Formula  Space group  Case  Functional  Remark  Result  measured
orthorhombic GeSi8C  Imm2, No. 44  neutral Ge_i center, 50-atom supercell  r2SCAN meta-GGA  -  electronic density of states near the Fermi level (within about 0.4 eV) 0.026 states/eV per atom  -
isoferroplatinum (Pt3Fe)  -  -  r2SCAN meta-GGA  not the ground state  electronic density of states near the Fermi level (within about 0.4 eV) 0.775 states/eV per atom; spin polarization around the Fermi energy -29.58 %; largest single-site spin moment (m_max) 3.591 Bohr magnetons  ordered moment 3.3 μB (for Fe, neutron diffraction)